PrCr2Al20 (Fd-3m): calculated and measured properties

Volume: measured: 16.61 Å³/atom (298 K, diffraction) | calculated: DFT-r2SCAN 16.29 Å³/atom